First-principles data

Cu3Au-type Pt3Mn by PBE -> transverse acoustic velocity vT in polycrystalline form 2.289 km/s, ΘD (elastic) 308.3 K
coesite (silicon dioxide) in C2/c, +1.5% (001) biaxial strain by PBEsol -> volume 11.9 Å3/atom; vs experiment: unstrained SiO2 (C2/c): volume = 11.39 Å³/atom (diffraction)
trigonal WSSe in P-3m1, [1-100], [11-20] shear strain component = +4.5% by PBE0@PBE -> calculated energy gap 1.80 eV; vs experiment: WSSe (P3m1): optical gap = 1.89 eV (film, 1 layer, 4 K, reflectance contrast and photoluminescence)
hexagonal titania in P6_222 by HSEsol -> calculated minimum direct band gap 5.024 eV; vs experiment: TiO2 (anatase, I41/amd): smallest direct gap = 3.98 eV (experiment quoted from earlier work)
cubic BZO in Pm-3m by PBE -> lowest zone-centre optic mode frequency (negative when imaginary) 99.01 cm^-1, orientationally averaged electronic relative permittivity εr,∞ 4.877; vs experiment: electronic permittivity = 4
monoclinic ordered Cd0.6Zn0.4S0.6Se0.4 in Cm by Stillinger-Weber (force field) -> lowest zone-centre optic mode frequency (negative when imaginary) 86.83 cm^-1
hexagonal CoPd intermetallic in P-6m2, -1.2% uniaxial deformation along [11-20] by PBEsol -> calculated energy gap 0.00 eV; vs experiment: unstrained Pd0.5Co0.5 (alloy): band gap = 0 eV (metallic, no gap)
orthorhombic ordered NiGe0.5Si0.5 in Pmn2_1 by PBE -> N(E) within ~0.2 eV of EF 0.309 states/eV per atom
monoclinic ordered TaReS2.5Te1.5 in Cm by LDA (remark: doubtful: it includes the strain energy of another functional's geometry) -> E_f -0.69 eV/atom
Co7AuIn4 in P-6m2, at 8 GPa by PBEsol -> volume 13.7 Å3/atom
AlB2-type holmium diboride by r²SCAN -> net spin moment 1.33 μB per atom; vs experiment: net moment = 3 μB/atom (in a field of 5 T, at 2 K, by magnetisation, on a single crystal)
orthorhombic CaPbPI in Pmm2 by PBE -> E_f -0.68 eV/atom
tetragonal AlBN2 in P-4m2, +1% (110) biaxial strain by RPBE+D3 -> effective mass of electrons 0.42 m_0
hexagonal zinc indium scandium oxide (Zn2InScO5) in P6_3/mmc, constrained to the Zn2InGaO5 lattice by RPBE -> calculated energy gap 2.16 eV
monoclinic ordered Mg0.5Cd0.25Zn0.25Te in Pm by PBE -> mh* (harmonic average over directions) 0.315 m_0, G_VRH 13.99 GPa, Hill Young's modulus EH 37.15 GPa
tetragonal copper zinc oxide (CuZnO2) in P4mm by r2SCAN+rVV10 -> density ρ 5.857 g/cm3, mean nearest-neighbour distance 1.945 angstrom, a-axis lattice constant 3.823 angstrom, c 3.122 angstrom, ⟨dNN⟩ (Cu site, 4-fold coordination) 1.926 angstrom